PBEsol run on TaVO₅ [P2₁/m] finished: volume = 12.8 Å³/atom; vs expt.: TaVO5 (Pnma): volume = 16.19 Å³/atom (diffraction)
PBE run on AlH₃ [R3̄c], (0001) plane strained biaxially by -0.8% (remark: doubtful) finished: volume = 8.5 Å³/atom; vs expt.: unstrained AlH3 (Pnnm): volume = 9.52 Å³/atom (293 K, diffraction)
rigid-ion Morse (force field) run on TiSi₂O₆ [C222], P2 configuration, 67% heteroatomic pairs finished: volume = 15.5 Å³/atom
PBEsol run on BiRuO₃ [R3c], P = 5 GPa finished: volume = 11.5 Å³/atom
PBE run on SnGe [Imm2], -0.5% biaxial strain in the (001) plane finished: volume = 29.6 Å³/atom
r2SCAN run on AgCu₂In [F4̄3m], P = 6 GPa finished: volume = 14.8 Å³/atom
GFN1-xTB (tight binding) run on Ga5AlN6 [R3], -0.8% biaxial strain in the (0001) plane finished: volume = 12.7 Å³/atom
r2SCAN run on VMoN₂ [P4/mmm] (remark: doubtful) finished: volume = 9.7 Å³/atom